Calculated properties

## In₂NP (P3m1)
DFT-r2SCAN results
lattice constant a: 3.842 Å
lattice constant c: 6.378 Å
density: 5.592 g/cm³
mean distance to the nearest neighbour: 2.276 Å
shortest distance from N to its first shell of neighbours: 2.173 Å
longest distance from N to its first shell of neighbours: 2.295 Å

## ordered Sn₀.₂₅Si₀.₇₅O₂ (R3m), at 1.5 GPa
PET-OMat-S (machine-learned potential) results
volume: 19.5 Å³ per atom

## Bi₃SbSTe₅ (P1)
PBE+D3 results
remark: doubtful: the gap is so narrow that the bands may be inverted
electron effective mass: 0.14 electron masses

## ZrNbSe2Te2 (P2/m)
SevenNet-l3i5 (machine-learned potential) results
remark: without LO-TO splitting
highest zone-center phonon: 227 cm⁻¹

## AlGaN2 (P3m1)
DFT-PBEsol results
formation energy: -1.02 eV per atom

## Hg₄S₂SeTe (P3m1), -3% biaxial strain in the (11-20) plane
PET-OMat-S (machine-learned potential) results
volume: 29.6 Å³ per atom

## NbIr₂BiS₈ (Pmn2₁)
r2SCAN+D3(BJ) results
longest distance from S to its first shell of neighbours: 2.637 Å

## beta-tellurium(VI) oxide, at 10 GPa
DFT-PBE results
lowest optical phonon at the zone centre (negative if imaginary): 201.5 cm⁻¹

## MnFeNi (Cm), +1.5% uniaxial strain along [010]
DFT-PBE results
lattice constant a: 4.314 Å
lattice constant b: 2.539 Å
lattice constant c: 6.086 Å
density: 8.444 g/cm³
mean distance to the nearest neighbour: 2.454 Å
shortest distance from Fe to its first shell of neighbours: 2.435 Å

## FeB₂ (iron diboride) (Pnma), -1% biaxial strain in the (010) plane
DFT-r2SCAN results
remark: without LO-TO splitting
highest zone-center phonon: 951 cm⁻¹

## Bi₂ScSbTe₆ (R3m), +2.4% biaxial strain in the (0001) plane
PBE+D3(BJ) results
lattice constant c: 59.19 Å
density: 6.868 g/cm³
mean distance to the nearest neighbour: 3.031 Å
shortest distance from Sb to its first shell of neighbours: 3.007 Å
longest distance from Sb to its first shell of neighbours: 3.198 Å
strain normal to the (0001) plane: -2.330 %

## Al₂NiNb (I-4m2), +1% uniaxial strain along [100]
WC results
density of states within about 0.2 eV of the Fermi level: 0.866 states/eV per atom
mean Fermi velocity: 2.865 10⁵ m/s

## K5AuO2I2 (Pbam), at 4 GPa
WC results
remark: doubtful: the result may have an error that comes from the set-up or the analysis
hole mass (harmonic mean over directions): 3.784 m_e

## RbKCl2 (P4/mmm), +0.5% uniaxial strain along [100]
DFT-HSE06 results
calculated band gap: 6.19 eV

## beta-disodium disulfide, +3% biaxial strain in the (0001) plane, other dimensions held
DFT-PBEsol results
energy relative to the unstrained cell: 8.891 meV/atom
mean in-plane stress, positive in tension: 2.047 GPa

## antifluorite dimagnesium plumbide, -1% uniaxial strain along [110]
DFT-PBE results
remark: without LO-TO splitting
highest zone-center phonon: 230 cm⁻¹

## WMoS2Se2 (P-6m2), -2% uniaxial strain along [1-100]
PBE+D3(BJ) results
lattice constant a: 3.166 Å
lattice constant c: 12.49 Å
density: 7.590 g/cm³
mean distance to the nearest neighbour: 2.452 Å
shortest distance from S to its first shell of neighbours: 2.404 Å
longest distance from S to its first shell of neighbours: 2.420 Å

## ordered Sn₀.₅Si₀.₅C (R3m), +2.4% biaxial strain in the (0001) plane, other dimensions held
DFT-PBEsol results
remark: without LO-TO splitting
highest zone-center phonon: 777 cm⁻¹

## TiCO₄ (P6₃mc)
SCAN results
remark: doubtful: it includes the strain energy of another functional's geometry
formation energy: -2.15 eV per atom

## SiO₂ (silicon(IV) oxide) (P6₂22)
PET-OMat-S+D3(BJ) (machine-learned potential) results
volume: 13.8 Å³ per atom
lab value: volume 13.23 Å³/atom (diffraction)

## WMo3O12, sheet, -2% biaxial strain in its plane
DFT-r2SCAN results
mean distance to the nearest neighbour: 1.763 Å
height between the outermost atoms: 6.481 Å
shortest distance from Mo to its first shell of neighbours: 1.667 Å
longest distance from Mo to its first shell of neighbours: 2.047 Å

## AlIn₅N₆ (P31m)
r2SCAN+D3(BJ)-ATM results
formation energy: -0.37 eV per atom

## In3PSb2 (I4/mmm)
DFT-PBE results
volume: 26.6 Å³ per atom

## NbSc₂NaO₆ (P4mm)
DFT-PBE results
volume: 13.2 Å³ per atom